Hf₃GeO₈ (No. 121) by DFT-r2SCAN -> net spin moment 0.0 Bohr magnetons per atom
Tl₂CdSiTe₄ (No. 121) by r2SCAN+rVV10 -> net spin moment 0.0 Bohr magnetons per atom
MgTiNi₂Sb₂ (No. 122) by DFT-HSE06 -> calculated bandgap energy 0.5 eV [experiment: MgTiNi2Sb2 (alloy, F-43m): band gap = 0.22 eV (thermal activation of electrical conductivity)]
SrPtBi (P-6m2) by r2SCAN+rVV10 -> net spin moment 0.0 Bohr magnetons per atom
RbSO₃Br (No. 164) by DFT-r2SCAN -> formation energy per atom -1.5 eV per atom
TiReO5(CN) (Cm) by r2SCAN+rVV10 -> net spin moment 0.0 Bohr magnetons per atom
Ag₂SnTeI₂ (No. 160) by DFT-HSE06 -> calculated smallest direct gap 1.61 eV
PbTi(BO₃)₂ (No. 148) by DFT-HSE06 -> calculated smallest direct gap 4.06 eV
zinc-blende MnS by r2SCAN+rVV10 -> formation energy per atom -1.1 eV per atom [experiment: formation enthalpy = -47.6 kcal/mol, or -1.03 eV/atom (β, sphalerite, 298 K)]
NaRuP (No. 129) by DFT-PBEsol -> electrical resistivity of a square nanowire 8 nm wide at 300 K 29.2 μΩ-cm
CaWO4 (I41/a) by PBEsol, at 300 K with vibrations -> mean atomic volume at T = 300 K from the PBEsol functional with lattice vibrations 12.99 Å^3/atom [experiment: volume = 13.03 Å³/atom (diffraction)]
PtPS (No. 14) by DFT-r2SCAN -> static ε_r 14
CrSiTe3 (R-3), double counting: following, kelvin: 600 by PBEsol+DMFT at 600 K -> relative DMFT spectral weight of the magnetic ions at the poorer gap edge (taken as 0 for no gap or a gap set by a wide band) 9 %
SnClF (No. 62) by r2SCAN+rVV10, from the elastic constants -> polycrystalline longitudinal sound velocity 2.89 km/s, polycrystalline transverse sound velocity 1.64 km/s, elastic Debye temperature 187 K
RuRhSb2 (P21/c) by DFT-r2SCAN -> V/N 19 Å^3/atom
BaLaAgCl₆ (No. 174) by DFT-PBEsol -> optical dielectric constant 3.97, lowest optical phonon frequency ω_opt(Γ) 24 cm⁻¹, wavenumber of the highest vibrational mode at the Brillouin zone center with TO–LO splitting 233 cm⁻¹